Formula & Symmetry & measured & Functional & Result \\
\hline
LiScTi2O6 & Pmc21 & - & AFQMC on the volume (with the RPA's size correction and r2SCAN's curve) & equilibrium volume V$_0$ from auxiliary-field QMC 10.10 Å^3/atom \\
Cs$_2$SnAs$_2$ & Ibam, no. 72 & volume 39.40 Å³/atom (diffraction) & AFQMC on the volume (with the RPA's size correction and r2SCAN+rVV10's curve) & equilibrium volume V$_0$ from auxiliary-field QMC 39.31 Å^3/atom; AFQMC bulk modulus 19 GPa \\
GaAlO$_3$ & R3c, no. 161 & - & AFQMC on the volume (with the RPA's size correction and r2SCAN's curve) & equilibrium volume V$_0$ from auxiliary-field QMC 9.11 Å^3/atom; AFQMC bulk modulus 243 GPa \\
ordered LiSr$_{0.5}$Ca$_{0.5}$N & P-4m2, no. 115 & - & AFQMC on the volume (with the RPA's size correction and r2SCAN's curve) & equilibrium volume V$_0$ from auxiliary-field QMC 16.75 Å^3/atom; AFQMC bulk modulus 55 GPa \\